Computed values

Crystal; Symmetry; Case; Theory; Remark; Result; experiment
Hf3ZrN4; Cmmm; -; revTPSS; -; density of states N(E) averaged over approximately EF ± 0.2 eV 0.294 states/eV per atom; -
GaCa2NaO4; I-42m; -; GGA-PBEsol; -; electron effective mass m* 0.39 m_0; -
Bi3SbSe2Te4; Pm; -; GFN1-xTB (tight binding); -; V/N 28.7 Å³ per atom; -
C10F8; P2_1/c; -; PET-OMat-S+D3(BJ) (machine-learned potential); -; V/N 13.1 Å³ per atom; volume = 11.76 Å³/atom (100 K, diffraction)
Pb2Hg2SSe3; P3m1; -; r²SCAN; -; V/N 33.2 Å³ per atom; -
Ga3Co2; P-3m1; under uniaxial strain of +2% in the [0001] direction; rev-vdW-DF2; -; density of states N(E) averaged over approximately EF ± 0.2 eV 0.837 states/eV per atom; -
Co6PtNi; C2/m; -; PET-OMat-S (machine-learned potential); -; K0 164 GPa; -
BiTi; P6_3/mmc; initially NiAs-type; r²SCAN; -; enthalpy of formation -0.22 eV/atom; -
Cs2CoSeSF; Cm; +2% uniaxial strain along [11-20]; r²SCAN; -; V/N 23.5 Å³ per atom; -
Ga4Se3S; P6_3mc; external pressure of 4.5 GPa; AK13; -; directional harmonic mean hole mass ⟨1/mh*⟩⁻¹ 0.406 m_0; -
Co2Al5; R-3m; no spin; r²SCAN; doubtful: it includes the strain energy of another functional's geometry; total energy with respect to the ferromagnetically initialised solution 89.53 meV per Co atom; -
AuAgCl5; C2/m; -; SG4; doubtful: it includes the strain energy of another functional's geometry; enthalpy of formation -0.28 eV/atom; -